PbSiO3 in Pm-3m, on the lattice of PbGeO3
functional: MACE-MPA-0 (machine-learned potential)
bulk modulus: 119 GPa
experiment: unstrained PbSiO3 (P2/c): bulk modulus = 52 GPa (synchrotron X-ray diffraction in a diamond anvil cell with helium)

tungsten(IV) selenide (WSe2), nanosheet, lattice parameters set to WS2 values
functional: DFT-PBE
valence band maximum below the vacuum level: 4.94 eV

Cd3Se2Te2Zn in P3m1, trigonal, uniaxially strained by -3% along [0001]
functional: Stillinger-Weber (force field)
remark: without LO-TO splitting
top zone-centre optical mode: 300 1/cm

Al3AsPSb in P3m1, trigonal
functional: RPBE
formation enthalpy: -0.40 eV atom⁻¹

rock-salt ScP in Fm-3m
functional: r2SCAN+SOC
electronic density of states near the Fermi level (within about 0.2 eV): 0.103 states/eV per atom

Pb2TiHfO6 (lead titanium hafnium oxide) in P4/mmm, tetragonal
functional: SevenNet-l3i5 (machine-learned potential)
Voigt–Reuss–Hill shear modulus: 83.64 GPa
modulus of elasticity (Hill average): 215.4 GPa
elastic stiffness coefficient c11: 281.5 GPa
elastic stiffness coefficient c12: 126.9 GPa
elastic stiffness coefficient c13: 102.7 GPa
elastic stiffness coefficient c33: 295.2 GPa

B2 ScZn
functional: DFT-r2SCAN
volume per atom: 18.5 Å³ per atom
experiment: volume = 18.80 Å³/atom (diffraction)

Pd-Ni-In compound PdNi2In3 in R3m, rhombohedral, 4 GPa
functional: DFT-PBEsol
electronic density of states near the Fermi level (within about 0.2 eV): 0.557 states/eV per atom

Ga2InPSb2 in Imm2, orthorhombic, uniaxially strained by +0.8% along [100]
functional: DFT-PBEsol
d_max from In to its first coordination shell: 2.774 Å
mean transverse normal strain: -0.199 %

LiSbOSe in R3m
functional: DFT-PBEsol
volume per atom: 16.9 Å³ per atom

In2AlN3 in I-4m2
functional: DFT-PBE
elastic stiffness coefficient c13: 117.5 GPa
elastic stiffness coefficient c33: 192.8 GPa
elastic stiffness coefficient c44: 93.69 GPa
Poisson's ratio from the Hill-averaged bulk and shear moduli: 0.295
theoretical Vickers hardness (H_v, empirical model): 10.23 GPa
polycrystalline longitudinal sound velocity: 6.296 km s⁻¹

ordered Hg0.5Mg0.5S in P3m1, trigonal, uniaxially strained by -2% along [0001]
functional: PBE0@PBE
calculated direct gap E_g,dir: 2.367 eV